DFT results

crystal & symmetry & theory & polycrystalline longitudinal sound velocity [km/s] & transverse elastic wave velocity v$_t$ of the polycrystalline material [km/s] & Debye temperature θ$_D$ calculated from elastic constants [K] & expt. \\
\hline
α-Ag$_3$VO$_4$ & - & r2SCAN, from the elastic constants & 3.75 & 1.45 & 197 & - \\
La2B4O9 & P-1 & r2SCAN, from the elastic constants & 6.97 & 3.89 & 586 & - \\
MgS$_2$O$_7$ & No. 2 & r2SCAN, from the elastic constants & 5.17 & 2.94 & 403 & - \\
Ag2MgGeO4 & I-4 & r2SCAN, from the elastic constants & 4.58 & 1.47 & 200 & - \\
Be$_5$Te$_3$Se$_2$ & No. 5 & r2SCAN, from the elastic constants & 5.21 & 3.15 & 378 & - \\
Ga$_2$SnO$_4$ & No. 40 & r2SCAN, from the elastic constants & 4.25 & 2.17 & 287 & - \\
orthorhombic BaSi$_2$ & - & r2SCAN, from the elastic constants & 4.11 & 2.38 & 254 & longitudinal speed of sound 4.1 km/s (measured sound velocity), Debye temperature 260 K \\
Na$_4$CuO$_3$ & No. 9 & r2SCAN+U, from the elastic constants & 5.11 & 2.48 & 337 & - \\
beta-Ga$_2$O$_3$ & - & r2SCAN, from the elastic constants & 6.98 & 3.66 & 549 & Debye temperature 562 K (single crystal, from elastic constants measured by resonant ultrasound spectroscopy) \\
Y3InS6 & Pnnm & r2SCAN, from the elastic constants & 5.60 & 3.03 & 362 & - \\
Ag$_2$BeSiS$_4$ & No. 82 & r2SCAN, from the elastic constants & 5.05 & 2.38 & 296 & - \\
Zn$_2$SeS & No. 156 & r2SCAN+rVV10, from the elastic constants & 4.90 & 2.56 & 309 & - \\
Sc$_2$TeO$_6$ & No. 136 & r2SCAN, from the elastic constants & 8.05 & 4.43 & 634 & - \\
CaMnF$_6$ & No. 148 & r2SCAN+U, from the elastic constants & 3.53 & 2.38 & 279 & - \\
CdAlSbTe & No. 160 & r2SCAN+rVV10, from the elastic constants & 3.90 & 2.09 & 217 & - \\
La$_3$AlO$_6$ & No. 36 & r2SCAN, from the elastic constants & 5.75 & 2.92 & 389 & - \\
stannite CuZn2GaSe4 & I-42m & r2SCAN, from the elastic constants & 4.49 & 2.40 & 280 & - \\
zinc-blende BP & F-43m & r2SCAN, from the elastic constants & 11.62 & 7.65 & 1096 & Debye temperature 980 K (sphalerite, approximate) \\
Mg$_4$Sb$_2$O$_9$ & No. 165 & r2SCAN, from the elastic constants & 7.47 & 4.28 & 641 & - \\
Al$_2$GeTe & No. 122 & r2SCAN, from the elastic constants & 5.02 & 2.88 & 316 & - \\
Cu$_7$S$_4$ & No. 62 & r2SCAN, from the elastic constants & 4.47 & 1.77 & 235 & - \\
Cd$_2$TeSe & No. 160 & r2SCAN+D3, from the elastic constants & 3.40 & 1.58 & 166 & - \\
Y2GaTe & Cmcm & r2SCAN, from the elastic constants & 4.57 & 2.69 & 294 & - \\
melilite-type Sr$_2$ZnSi$_2$O$_7$ & - & r2SCAN, from the elastic constants & 6.26 & 3.39 & 469 & - \\